We ran PET-MAD-S 1.6 (machine-learned potential) on Mo3NbN4 (C2/m) (-1% biaxial strain in the (010) plane) and found that its V/N is 10 A^3/atom.
We ran GGA-PBE on ScInO3 (R3) and found that its V/N is 13 A^3/atom.
When layered lithium cobalt oxide is calculated with MACE-MPA-0 (machine-learned potential), the V/N is 8 A^3/atom. Experiment gives it a volume of 8.04 Å³/atom (298 K, diffraction).
When ZnCd3SSe3 (Cm) (+1% biaxial strain in the (001) plane) is calculated with Stillinger-Weber (force field), the V/N is 26 A^3/atom.